Simulation summary

Q: What does PET-OMAD-S (machine-learned potential) give for cubic lanthanum aluminate [Pm-3m] (pressure: 9 GPa)?
A: The volume is 10 Å³ per atom.
As measured, LaAlO3 (Pm-3m) at ambient pressure has a volume of 11.11 Å³/atom (diffraction).

Q: What does revPBE give for HfO2 [P42/nmc]?
A: The volume is 12 Å³ per atom.
When HfO2 (P21/c) is measured, the volume is 11.53 Å³/atom (diffraction).

Task: estimate the GFN1-xTB (tight binding) result for an isolated sheet of ordered NbS1.5Se0.5.
Answer: density of states within about 0.2 eV of the Fermi level 1.418 states/eV per atom

Q: What does PET-OMat-S (machine-learned potential) give for CdZnSSe [P3m1] ((0001)-plane biaxial strain: +1%)?
A: The lowest optical phonon at the zone centre (negative if imaginary) is 48.34 cm⁻¹.